| compound | symmetry | case | lab value | theory | remark | result |
|---|---|---|---|---|---|---|
| rock-salt NaCl | Fm-3m | Br substituting for Cl, 1 in 16 | undoped NaCl (NaCl type, Fm-3m): band gap = 8.5 eV | LAK | - | calculated widest band gap in the vicinity of the Fermi level 5.958 eV; calculated HOMO-LUMO gap 5.958 eV |
| B4 MgO(10-10) surface | - | 8.6 Å thick | bulk MgO (phase not stated): band gap = 7.8 eV (bulk value, approximate) | HSE06@PBE | - | calculated energy band gap 4.49 eV |
| CoPtGeSi(100) surface | Pmn2_1 | 5.2 Å thick | - | PW91 | - | calculated energy band gap 0.00 eV |
| FeCoSi4(11-20) surface | R-3m | 7.6 Å thick | - | GGA-PBEsol | doubtful: it includes the strain energy of another functional's geometry | surface energy 1.88 J/m^2 |
| InAl3N4(11-20) surface | P3m1 | 8.0 Å thick | - | HSEsol | - | conduction band minimum below the vacuum level 3.61 eV |
| ThSb2 | P4/nmm | (100) surface, 4.4 Å film | - | GGA-PBEsol | - | DOS near E_F (about ±0.2 eV) 0.532 states/eV per atom |
| LiAgFeNi3O8 | R3m | - | - | GGA-PBEsol | - | DOS near E_F (about ±0.4 eV) 0.487 states/eV per atom; spin polarization near the Fermi level -59.41 %; largest local spin magnetic moment μ_spin 1.277 μ_B |
| ZrTiO4(001) surface | P2/c | 7.6 Å thick | bulk ZrTiO4 (alloy, Pbcn): band gap = 3.65 eV (diffuse reflectance at room temperature) | HSE | - | calculated direct gap E_g,dir 3.973 eV |
| AgGaO2 | P3m1 | (11-20) surface, 7.7 Å film | - | GGA-PBE | - | ionization potential (IP) 5.84 eV |
| Mo4FeCoB4 | P4/m | - | - | GGA-PBEsol | doubtful: it includes the strain energy of another functional's geometry | E_form -0.48 eV per atom |
| Na2PS3(110) surface | C2/m | 16.7 Å thick | - | LDA | doubtful: it includes the strain energy of another functional's geometry | surface energy 0.28 J/m^2 |
| Sb2SeTe2 | R3m | - | Sb2SeTe2 (alloy, R-3m): band gap = 0.38 eV (4.2 K, infrared transmission) | r2SCAN+D3(BJ) | - | calculated direct gap E_g,dir 0.555 eV |
| CuAlSi2N4 | I-4 | Zn_{Al}, substituted fraction x = 1/4 | - | GGA-PBE | - | unit-cell edge length a 4.413 Å; c-axis length 8.329 Å; doped-site bond distance d_avg, averaged over the 4 nearest neighbours 2.033 Å; relative change in volume per atom 1.162 % |
| C40 TaSi2(0001) surface | P6_422 | 10.9 Å thick | - | GGA-PBEsol | - | DOS near E_F (about ±0.2 eV) 0.715 states/eV per atom |
| CrF3 | R-3c | neutral Cr_{i}, 32-atom simulation cell | - | GGA-PBEsol | - | total spin moment per cell 30 μ_B; largest local spin magnetic moment μ_spin 3.086 μ_B |
| ZrSnS4 | P2/m | two-dimensional structure, 1-layer-thick film | - | rVV10 | - | energy of cleavage 0.35 J/m^2 |
| CaMnCoP2 | I-4m2 | - | - | GGA-PBEsol | - | V/N 14.0 Å³/atom |
| K4ZnAsP | R3m | - | - | PBE0@PBE | - | calculated energy band gap 2.13 eV |
| Ta2NbP3(010) surface | Amm2 | 9.9 Å thick | - | GGA-PBEsol | doubtful: the cells may differ in a second way, such as a distortion that only some of them made, so their differences needn't come from the stated change | work function Φ 4.30 eV |
| TiW4(0001) surface | R-3m | 13.8 Å thick | - | GGA-PBE | - | DOS near E_F (about ±0.2 eV) 0.684 states/eV per atom |
| CoCuAl2(110) surface | P4/mmm | 8.2 Å thick | - | vdW-DF-cx | doubtful: it includes the strain energy of another functional's geometry | surface energy 1.92 J/m^2 |
| RuPd2NiGe2(001) surface | P-4m2 | 19.5 Å thick | - | PET-OMat-S (machine-learned potential) | - | surface energy 1.07 J/m^2 |
| LiNbO3-type InFeO3 | R3c | - | - | revTPSS | not the ground state | DOS near E_F (about ±0.4 eV) 0.244 states/eV per atom; spin polarization near the Fermi level -55.90 %; largest local spin magnetic moment μ_spin 4.047 μ_B |
| HfPdBi(110) surface | I4mm | 7.2 Å thick | - | GGA-PBE | - | surface energy 0.98 J/m^2 |